Calculated properties

Formula, Symmetry, Case, Theory, Remark, Top optical phonon [cm-1], measured
stibiocolumbite (SbNbO4), -, "biaxial ε_∥ = -0.5%, (001) plane", r²SCAN, without LO-TO splitting, 900, -
ZnGeN2, R3m, +0.8% biaxial strain in the (0001) plane, PET-MAD-S 1.6 (machine-learned potential), without LO-TO splitting, 794, "unstrained ZnGeN2 (Pna21): highest zone-centre phonon 785.9 cm⁻¹ (single crystal, polarized micro-Raman)"
PtAsF, -, sheet, r²SCAN, without LO-TO splitting, 350, -
TaGe2, "I4/mmm, tetragonal", +1% axial strain in the [100] direction, rev-vdW-DF2, without LO-TO splitting, 217, -
K3NaCr2O8, "P-3m1, trigonal", -, PBE, without LO-TO splitting, 959, "highest zone-centre phonon 943.5 cm⁻¹ (powder, 297 K, infrared absorption)"
WTe2, -, "sheet, +0.8% uniaxial strain in its plane, at right angles to a shortest lattice vector", Stillinger-Weber (force field), without LO-TO splitting, 264, -
Zr4Hf3N7, "C2/m, monoclinic", -, PET-MAD-S 1.6 (machine-learned potential), without LO-TO splitting, 504, -
cubic VC, -, -, GFN1-xTB (tight binding), without LO-TO splitting, 429, -
Al2PSb, "R3m, rhombohedral", "biaxial ε_∥ = -2%, (0001) plane", PET-OMat-S (machine-learned potential), without LO-TO splitting, 408, -
NbSe2Br2, "C2/m, monoclinic", +3.6% biaxial (001) strain at constant perpendicular cell length, PBE+D3(BJ), without LO-TO splitting, 332, -
CoNiSi4, "P4/mmm, tetragonal", "biaxial ε_∥ = -2%, (001) plane", PET-MAD-S 1.6 (machine-learned potential), without LO-TO splitting, 412, -
L12 Au3Ni, Pm-3m, at 8 GPa, EAM (force field), without LO-TO splitting, 174, -
SnSiO4, Cmmm, "-4.5% biaxial strain in the (100) plane, other dimensions held", PBE, without LO-TO splitting, 918, -
HgAlInO2Se2, "C2, monoclinic", -, PBE, without LO-TO splitting, 811, -
Hg2AsCl, "R3m, rhombohedral", -, SevenNet-0 (machine-learned potential), without LO-TO splitting, 175, -
Bi2Te2S, -, two-dimensional structure, PBE, without LO-TO splitting, 217, -